Calculated properties

Calculations on Al2Co (I4/mmm) with MACE-MPA-0 (machine-learned potential) yield a shear modulus (VRH average) of 60.85 GPa, a VRH-averaged elastic modulus E of 161.5 GPa and a Hill-averaged Poisson ratio of 0.327.

With PET-OMat-S (machine-learned potential), we obtain for orthorhombic Mn<sub>2</sub>FeNi<sub>3</sub> (#47) a shear modulus (VRH average) of 62.22 GPa and a VRH-averaged elastic modulus E of 162.3 GPa.

With PBEsol, we obtain for HfO2 (P42/nmc) (remark: doubtful) a shear modulus (VRH average) of 77.94 GPa, a VRH-averaged elastic modulus E of 207.8 GPa and a Hill-averaged Poisson ratio of 0.333. Measurements on HfO2 (P21/c) find a shear modulus of 109.2 GPa (powder, sonic resonance at room temperature). Measurements on HfO2 (monoclinic, P21/c) find a Young's modulus of 240 GPa (298 K). Measurements on HfO2 (phase not stated) find a Poisson's ratio of 0.2.

Calculations on GaBNP (P3m1) (on the lattice of InBNP) with PBEsol yield a shear modulus (VRH average) of 92.23 GPa, a VRH-averaged elastic modulus E of 194.7 GPa, an elastic modulus C<sub>11</sub> of 223.4 GPa, an elastic modulus C<sub>12</sub> of 12.93 GPa, an elastic modulus C<sub>13</sub> of -6.69 GPa and an elastic modulus C<sub>33</sub> of 212.0 GPa.